First-principles data

Crystal & Space group & Case & Method & Remark & Result & expt. \\
\hline
monoclinic HfNbO4 & P21, No. 4 & - & MACE-MPA-0 (machine-learned potential) & - & incompressibility 195 GPa & - \\
Bi2SeTe2 & - & sheet, two layers, parallel, Te over Se & HSE06@PBE & - & calculated band gap Eg 1.00 eV & - \\
orthorhombic InGaAl2N4 & P2221, No. 17 & (2+2) SL & DFT (PBE) & - & calculated band gap Eg 1.82 eV & - \\
MnS2 & - & sheet, two layers, parallel, S over Mn & r2SCAN meta-GGA & - & valence band maximum below the vacuum level 5.76 eV & - \\
rhombohedral K2SeBr3Cl3 & R-3m, No. 166 & (2+2) SL & SCAN & doubtful & direction-averaged hole mass mh (harmonic mean) 1.452 mₑ & - \\
tetragonal YRhAs & I41md, No. 109 & - & vdW-DF2 & - & volume per atom 22.0 Å3/atom & - \\
hexagonal Ni2MnFe & P-6m2, No. 187 & (1+1) SL & WC & doubtful: it includes the strain energy of another functional's geometry & formation energy per atom 0.04 eV per atom & - \\
alpha-FeSO4 & - & - & MACE-MPA-0 (machine-learned potential) & - & volume per atom 12.3 Å3/atom & FeSO4 (Pnma): volume = 11.81 Å³/atom (293 K, diffraction) \\